According to DFT (r2SCAN), V2OH2F2 (C2/c) (strained +3.6% in shear between [010] and [001]) (remark: doubtful) has an electron effective mass of 4.82 m_0. According to DFT-PBEsol, Hf2N2Se (Immm) has a static dielectric constant ε0 of 26. According to MACE-MPA-0 (machine-learned potential), Fe3Au2 (P4/mmm) has an atomic volume of 15 Å3/atom. At the vdW-DF level, Hf3WS6Se2 (C2/m) (remark: doubtful: it includes the strain energy of another functional's geometry) shows a formation energy of -1.3 eV per atom. At the HSEsol level, manganese silver indium telluride (MnAgIn2Te4) (I-42m) (under biaxial strain of +3% in the (001) plane, other dimensions fixed) shows a maximum local spin moment of 4.480 μ_B. According to hybrid DFT (HSE06), magnesium cadmium zinc sulfide (MgCd2Zn3S6) (P3m1) (P3m1-ordered, unlike-pair fraction 7%) has a formation energy of -1.0 eV per atom. At the DFT (r2SCAN) level, the Ta-Co-Cu-Al compound Ta4CoCu3Al4 (Amm2) (at 10 gigapascals) shows a lattice parameter a of 7.893 Å, a unit-cell parameter b of 4.932 Å, a cell length c of 8.348 Å, a density of 11.05 g/cm³ and a nearest-neighbor distance averaged over all atoms of 2.501 Å. According to rev-vdW-DF2, SrPbZn2O2S2 (P3m1) (-2.4% uniaxial strain parallel to [11-20]) has a strong-absorption onset (α = 10 μm⁻¹) of 2.983 eV, a R at 589 nm of 23.52 %, an optical constant n at 589 nm of 2.883, an absorption index k at 589 nm of 0.013, an optical constant n at 193 nm of 2.140 and an absorption index k at 193 nm of 1.832. At the r²SCAN+rVV10 level, Pb5SnS5Te (P3m1) (under biaxial strain of -1.5% in the (0001) plane, other dimensions fixed) shows a nearest-neighbor distance averaged over all atoms of 2.865 Å, a smallest first-neighbour distance of tin of 3.003 Å and a longest Sn bond length in the first coordination shell of 3.115 Å. At the DFT-PBEsol level, Sr4In2Hg6Sn3Ge5 (Fmm2) shows an atomic volume of 26 Å3/atom. At the GW (G0W0 from HSE06) level, magnesium zinc sulfide (MgZnS2) (P3m1) shows a calculated direct band gap of 4.495 eV. When BaSi2 (Pnma) is measured, the smallest direct gap is 1.39 eV (film, 500 nm, 295 K, direct absorption edge from photocurrent spectrum). According to HSE03, barium silicide (BaSi2) (P4332) (at 3 gigapascals) has a calculated direct band gap of 0.226 eV. According to hybrid DFT (HSE06), RbBrF2 (R-3m) (lattice fixed to that of CsBrF2) has a C33 of 15.13 GPa, a C44 of 1.38 GPa and a Poisson's ratio (Hill) of 0.299. At the DFT (r2SCAN) level, nickel indium tin oxide (NiIn2SnO6) (R3) (remark: doubtful) shows a hole eff. mass (directional harmonic avg.) of 2.300 m_0. According to MACE-MPA-0 (machine-learned potential), the Ti-Nb-Ru-Co compound Ti3NbRu3Co (P4mm) has a G_VRH of 68.48 GPa, an E_VRH of 185.5 GPa, a C11 of 350.2 GPa, a C12 of 127.8 GPa, a C13 of 168.5 GPa and a C33 of 282.1 GPa. At the PBEsol+DMFT level, H4CoO2F2 (C2/m) shows a largest long-lived d-shell local moment in the paramagnetic state of 2.910 μ_B and a maximum equal-time d-shell moment of 2.925 μ_B. According to DFT (r2SCAN), Sc4NiPt3Cu4Sn4 (P-43m) (+3% (001) biaxial strain) (remark: doubtful) has a strain-induced change in total energy of 3.767 meV/atom. At the SCAN level, bct In (+3% uniaxial strain parallel to [001]) shows a density of states N(E) averaged over approximately EF ± 0.2 eV of 0.409 states/eV per atom and a mean magnitude of the group velocity on the Fermi surface of 16.21 10⁵ m/s. At the mTASK level, AlGaS2Se (Cmc21) (-1.6% (010) biaxial strain) (remark: doubtful) shows an electron effective mass of 0.40 m_0. At the hybrid DFT (HSE06) level, the Nb-V-Ru-Pb compound NbVRu3Pb2 (R3m) shows a calculated band-gap energy of 0.7 eV. At the N12-SX level, indium titanium fluoride (In2TiF6) (P-3m1) shows a calculated band-gap energy of 3.9 eV. At the OFR2 level, Ge3Sn4C5 (P3m1) shows a density of states N(E) averaged over approximately EF ± 0.4 eV of 0.253 states/eV per atom. According to hybrid DFT (HSE06), the Ti-Nb-Pt compound TiNbPt14 (P-1) has a calculated band-gap energy of 0.0 eV. In the lab, C7H10O5 (P1) at ambient pressure shows a volume of 8.71 Å³/atom (100 K, diffraction). According to r²SCAN+D3(BJ), C7H10O5 (P1) (at 4 gigapascals) has an atomic volume of 7 Å3/atom. In experiments on unstrained Na2FeC5N6H4O3 (Pnnm), the highest zone-centre phonon is 3630 cm⁻¹ (FTIR). At the DFT (r2SCAN) level, Na2FeC5N6H4O3 (Pnnm) (-2% biaxial strain in the (001) plane) (remark: without LO-TO splitting) shows a highest-frequency Γ mode without LO–TO splitting of 3793 cm⁻¹. At the DFT-PBEsol level, the Ru-Pt compound Ru3Pt (Imm2) (lattice fixed to that of Ru3Ni) shows a transverse elastic wave velocity in the polycrystal of 3.566 km s⁻¹ and a ΘD (elastic) of 509.1 K. As measured, unstrained CaO (Fm-3m) has a volume of 13.94 Å³/atom (298 K, diffraction). According to rVV10, B1 CaO (-2.4% (110) biaxial strain) has an atomic volume of 14 Å3/atom. At the mBEEF level, potassium indium selenide (KInSe2) (R-3m) shows a hole eff. mass (directional harmonic avg.) of 0.632 m_0. At the hybrid DFT (HSE06) level, the Al-Ag compound AlAg3 (Pm-3m) (remark: doubtful: it includes the strain energy of another functional's geometry) shows a formation energy of 0.0 eV per atom. According to DFT (LDA), B1 BaS (+2.4% (111) biaxial strain) has a strain-induced change in total energy of 7.584 meV/atom and a mean in-plane stress σ∥ (positive = tensile) of 1.701 GPa. According to HSE06+D3, dehydroxylated pyrophyllite (Al2Si4O11) (P-1) has a calculated band-gap energy of 6.1 eV. In experiments on HgBr2 (Cmc21) at ambient pressure, the volume is 32.73 Å³/atom (diffraction). At the DFT (LDA) level, mercury bromide (HgBr2) (Cmc21) (at 1.5 gigapascals) (remark: doubtful) shows an atomic volume of 26 Å3/atom.